Benchmark for C10H6BrN3S (P-1)

Volume: experiment: 12.44 Å³/atom (293 K, diffraction) | calculated: r²SCAN+rVV10 11.66 Å³/atom